Simulation summary

- MgCd<sub>2</sub>ZnSe<sub>4</sub> (space group P3m1): r2SCAN volume per atom 26.7 Å³/atom
- Ir<sub>4</sub>Sb<sub>3</sub>AsS<sub>4</sub> (space group R3): HSE06 volume per atom 17.8 Å³/atom
- TiNbCo<sub>2</sub>Al<sub>2</sub> (space group Pm): PET-OMat-S (machine-learned potential) volume per atom 14.1 Å³/atom
- Ta<sub>2</sub>Co<sub>3</sub>Ni<sub>3</sub>Al<sub>4</sub> (space group I4/mmm): PBEsol volume per atom 12.2 Å³/atom
- Al<sub>2</sub>O<sub>3</sub> (space group P6<sub>3</sub>/mmc): SevenNet-0 (machine-learned potential) volume per atom 9.3 Å³/atom; vs observed: Al2O3 (R-3c): volume = 8.50 Å³/atom (diffraction)
- WGeAs (space group C2/m): PBEsol volume per atom 16.6 Å³/atom
- Hf<sub>3</sub>C (space group P6<sub>3</sub>22): SCAN volume per atom 17.7 Å³/atom
- CrMn<sub>2</sub>Ni (space group Fm-3m): r2SCAN (remark: doubtful: the run may have ended in a false, metastable or unconverged electronic or spin state) volume per atom 14.0 Å³/atom
- FeCo<sub>4</sub>Ni<sub>2</sub>Pd (space group Pm): PBEsol volume per atom 11.1 Å³/atom
- ScNb2O6 (space group P21/c): r2SCAN volume per atom 11.9 Å³/atom
- Ca<sub>2</sub>PdAu (space group Fm-3m): PET-OMAD-S (machine-learned potential) volume per atom 21.8 Å³/atom
- Mg<sub>2</sub>SeS (space group Fmm2): r2SCAN volume per atom 30.5 Å³/atom
- As<sub>3</sub>SeS<sub>2</sub>Cl<sub>3</sub> (space group R3): r²SCAN+D3(BJ) volume per atom 22.9 Å³/atom
- Pb<sub>4</sub>S<sub>3</sub>Se (space group P2<sub>1</sub>/m): PBEsol volume per atom 26.4 Å³/atom
- CeIrGa<sub>3</sub> (space group Fmm2): rMS-RPBEl volume per atom 19.0 Å³/atom
- ZrTiPd2 (space group P4/mmm): PET-MAD-S 1.6 (machine-learned potential) volume per atom 17.0 Å³/atom
- NiAg<sub>2</sub>Al<sub>4</sub> (space group I4mm): PET-OMat-S (machine-learned potential) volume per atom 15.5 Å³/atom
- SrNb2O6 (space group Pbam): r2SCAN volume per atom 13.4 Å³/atom; vs observed: SrNb2O6 (P21/c): volume = 13.18 Å³/atom (diffraction)
- Co<sub>4</sub>Pt<sub>5</sub>Ni<sub>4</sub> (space group I4/m): EAM (force field) volume per atom 12.3 Å³/atom
- Sn<sub>3</sub>Ge<sub>2</sub>S<sub>2</sub>Se<sub>8</sub> (space group Cm): r²SCAN+D3(BJ) volume per atom 24.4 Å³/atom
- Sc<sub>4</sub>P<sub>3</sub>S (space group Cmmm): HSE06 volume per atom 18.4 Å³/atom
- CsTl2NbTe4 (space group I-42m): r2SCAN volume per atom 40.7 Å³/atom
- BaScIrO<sub>6</sub> (space group P312): SevenNet-l3i5 (machine-learned potential) volume per atom 16.2 Å³/atom
- MnPt5 (space group C2/m): PET-OMat-S (machine-learned potential) (remark: not the ground state) volume per atom 15.3 Å³/atom